Simulation summary

EuIO4P2 (P4/mmm); r²SCAN; V/N 16 Å³/atom
B4InN4P (R3m); PBEsol; V/N 9 Å³/atom
Fe2MnNZn (P4/mmm), +2% biaxial strain in the (110) plane; r²SCAN+rVV10; V/N 12 Å³/atom
MnHgCl2 (C2/m), +2.4% biaxial strain in the (010) plane; HSE06 (remark: doubtful: it relaxed to a cell whose proportions differ from the given one's by over 8%); V/N 33 Å³/atom
Ba2InAsO6 (Fm-3m); LDA; V/N 13 Å³/atom
MoN3Y (Ama2), +1.5% biaxial strain in the (010) plane; PET-OMat-S (machine-learned potential); V/N 15 Å³/atom
Cl (Cmce), at 2 GPa; r²SCAN+D3(BJ); V/N 23 Å³/atom [measured: Cl (Cmce) at ambient pressure: volume = 29.05 Å³/atom (diffraction)]
Li2CdI4 (Cmmm); OFR2; V/N 30 Å³/atom